Simulation summary

GGA-PBEsol gives LuLaTa2O8 in P2 a calculated direct band gap of 4.082 eV.

GGA-PBE gives YNbO4 in P21/c (remark: doubtful: the differences between the cells may be largely numerical noise or rounding) a directionally averaged hole effective mass (harmonic mean) of 4.787 m_0.

PBE+D3(BJ) gives VSnS4 in P-3m1 (-2% uniaxial strain along [1-100]) a cell length a of 3.426 Å, a cell length c of 11.33 Å, a mass per unit volume of 4.241 g/cm³, a mean nearest-neighbour (NN) spacing of 2.451 Å, a shortest S–neighbor distance in the first coordination shell of 2.386 Å and a maximum first-shell bond length around sulfur of 2.531 Å.

GGA-PBE gives Mn2Fe2N in Cmmm a mass per unit volume of 7.321 g/cm³, a mean nearest-neighbour (NN) spacing of 1.904 Å, a cell length a of 5.842 Å, a unit-cell parameter b of 6.442 Å, a cell length c of 2.839 Å and a d_avg (Fe site to first-shell neighbours) of 1.852 Å.

GGA-PBE predicts that Hf1 O6 Ru1 Sr2 in C2/m, no. 12 has a cell length a of 9.868 Å, a unit-cell parameter b of 5.702 Å, a cell length c of 5.742 Å, a mass per unit volume of 6.946 g/cm³, a mean nearest-neighbour (NN) spacing of 2.122 Å and a ∠(a, c) of the conventional cell of 125.4 degrees.

GGA-PBEsol predicts that Br5 Cs2 I1 Pb1 Sn1 in Pmmm, no. 47 has an average volume per atom of 40.8 A^3/atom.

GW (G₀W₀@PBEsol) predicts that La1 Na1 O6 Ti2 in P4/mmm, no. 123 has a calculated E_g of 3.56 eV.

rigid-ion Morse (force field) predicts that Mg5 O6 Zn1 in C2/m, no. 12 has an average volume per atom of 9.4 A^3/atom.

LDA predicts that tetrataenite (FeNi) ((001) biaxial strain, ε = +1%) has an electronic DOS in a window of about ±0.2 eV centered on the Fermi energy of 0.670 states/eV per atom, a Fermi-surface average of v_F of 4.345 10⁵ m/s, a spin polarisation near the Fermi level of -23.95 %, a largest on-site spin moment of 2.466 μ_B, an E(ε) − E(0) of 1.555 meV atom⁻¹ and a mean in-plane stress σ_∥ (positive = tensile) of 3.019 GPa. When unstrained Fe0.5Ni0.5 (alloy, Fm-3m) is measured, the ordered moment is 2.54 μB (single crystal, for Fe, 300 K, disordered, neutron scattering).

PET-OMat-S (machine-learned potential) gives γ-Ca2SiO4 in Pnma (+2% biaxial strain in the (100) plane) an E(ε) − E(0) of 5.716 meV atom⁻¹ and a mean in-plane stress σ_∥ (positive = tensile) of 3.194 GPa.

r²SCAN gives Th2Cu in I4/mcm (remark: doubtful) an electronic DOS in a window of about ±0.2 eV centered on the Fermi energy of 1.060 states/eV per atom.

GGA-PBE gives C1 Cr1 N1 Ti1 in P4/mmm, no. 123 (in the unit cell of TiHfCN) a Fermi-surface average of v_F of 2.721 10⁵ m/s and a largest on-site spin moment of 2.660 μ_B.

PBE+U gives As1 Fe2 O5 in C2/c, no. 15 a formation enthalpy of -1.69 eV per atom.

PET-OMAD-S (machine-learned potential) gives Hf1 Si6 Ti4 Zr5 in Amm2, no. 38 ((001) biaxial strain, ε = +1%) an average volume per atom of 17.3 A^3/atom.

SevenNet-l3i5+D3(BJ) (machine-learned potential) predicts that Cd5 F5 Li1 O3 in R3m, no. 160 (remark: without LO-TO splitting) has a top zone-centre optical mode of 574 1/cm.

LDA predicts that B1 CaTe has an average volume per atom of 30.0 A^3/atom. In experiments on it, the volume is 31.93 Å³/atom (diffraction).

GGA-PBE predicts that Co2SSe in P21/m has a mass per unit volume of 5.763 g/cm³, a mean nearest-neighbour (NN) spacing of 2.203 Å, a cell length a of 5.745 Å, a unit-cell parameter b of 3.307 Å, a cell length c of 7.076 Å and a ∠(a, c) of the conventional cell of 101.1 degrees.

PBE0@PBE gives Hf2 Mg3 O7 in Cmc21, no. 36 (+4.5% equibiaxial strain in (001), other strain components zero) a calculated direct band gap of 5.978 eV.

PBE+D3 predicts that Ga3 P2 Sb1 in P3m1, no. 156 has a calculated E_g of 0.00 eV. In the lab, Ga3 P2 Sb1 (alloy, F-43m) shows a band gap of 1.65 eV (film).

EAM (force field) gives Fe2 Ni3 in P-3m1, no. 164 ((0001) biaxial strain, ε = -4.5%) an E(ε) − E(0) of 63.25 meV atom⁻¹ and a mean in-plane stress σ_∥ (positive = tensile) of -22.93 GPa.

PBE+D3 gives Ba1 S1 in P63/mmc, no. 194 (under uniaxial strain of +0.8% in the [1-100] direction) an average volume per atom of 33.0 A^3/atom. When unstrained Ba1 S1 (Fm-3m) is measured, the volume is 32.58 Å³/atom (diffraction).

PBEsol+U predicts that O4 Si1 Ti1 in P2, no. 3 has a calculated direct band gap of 4.291 eV.

PBE+D3(BJ) predicts that Al2 S1 Se1 in P-6m2, no. 187 (in the unit cell of Ga2SeS) has a mean nearest-neighbour (NN) spacing of 2.392 Å and a mean distance between the aluminum site and the 4 closest atoms of 2.434 Å.

optB88-vdW gives KScZr2O6 in P4/mmm (remark: doubtful) a conduction-band effective mass of 0.85 m_0.